r2SCAN+rVV10 gives KBe2(BO3)Cl2 in R32 a calculated least direct gap of 6.34 eV.

Experimentally, Ba2BiTaO6 (R-3) has a band gap of 3.2 eV (film, 40 nm, optical absorption). r2SCANh predicts that cubic Ba2BiTaO6 in Fm-3m has a calculated least direct gap of 3.66 eV, a density of 7.98 g/cm³ and an energy above competing phases of 29 meV/atom.